- InGaAlAs3, (010) film, about 10 Å thick ({100} on the underlying tetragonal axes): DFT-PBE lattice constant a 4.155 Å, lattice constant b 17.67 Å, mean distance to the nearest neighbour 2.508 Å, height between the outermost atoms 8.981 Å
- W5Mo3 (space group C2/m): DFT-PBEsol lattice constant a 5.450 Å, lattice constant b 17.81 Å, lattice constant c 2.725 Å, β of the conventional cell 109.5 °
- Ta3Al5 (space group P4/mmm), Si substituting for Al (next to 6 Al and 6 Ta), 1 in 20: DFT-PBE lattice constant a 3.973 Å, lattice constant c 8.284 Å, mean distance from the doped site to its 12 nearest neighbours 2.836 Å, change in volume per atom -0.534 %
- fluorite cadmium fluoride (space group Fm$\bar{3}$m): DFT-PBE lattice constant a 5.482 Å, density 6.066 g/cm³, mean distance to the nearest neighbour 2.374 Å, mean distance from Cd to its 8 nearest neighbours 2.374 Å; vs experiment: a = 5.39 Å (cF12), density 6.351 g/cm³ (CaF2 type, powder, 303 K, X-ray diffraction)
- potassium hexafluorotitanate (space group P$\bar{3}$m1): DFT-PBE lattice constant a 5.816 Å, lattice constant c 4.770 Å, density 2.853 g/cm³, mean distance to the nearest neighbour 2.113 Å, mean distance from K to its 12 nearest neighbours 2.959 Å; vs experiment: a = 5.715, c = 4.656 Å (diffraction), density 3.012 g/cm³ (relative density)
- SnGe$_{3}$ (space group P$\bar{3}$m1), antimony substituting for germanium (Sb$_{\mathrm{Ge}}$) (site 2 of 3), 1/24 substitution: DFT-r2SCAN lattice constant a 4.202 Å, lattice constant c 13.77 Å, mean distance from the doped site to its 4 nearest neighbours 2.759 Å, change in volume per atom 1.910 %
- ScAl5N6 (space group R3), Pb substituting for Sc, 1 in 4: DFT (LDA) lattice constant a 5.512 Å, lattice constant c 14.98 Å, mean distance from the doped site to its 4 nearest neighbours 2.245 Å, change in volume per atom 1.671 %
- In2Ga2AlN5 (space group R3m): DFT (LDA) lattice constant a 3.059 Å, lattice constant c 37.78 Å
- cubic spinel zinc indate: DFT-PBEsol lattice constant a 8.922 Å
- In2GaAlSb4 (space group Pmm2): DFT-PBEsol lattice constant a 4.467 Å, lattice constant b 8.938 Å, lattice constant c 6.336 Å
- TiTa$_{2}$Ge$_{2}$Si$_{4}$ (space group C2): DFT-PBE lattice constant a 4.837 Å, lattice constant b 8.402 Å, lattice constant c 6.670 Å
- CdZnNF (space group P3m1): DFT-PBEsol lattice constant a 3.392 Å, lattice constant c 5.899 Å, density 5.955 g/cm³, mean distance to the nearest neighbour 2.090 Å, shortest distance between two atoms 1.979 Å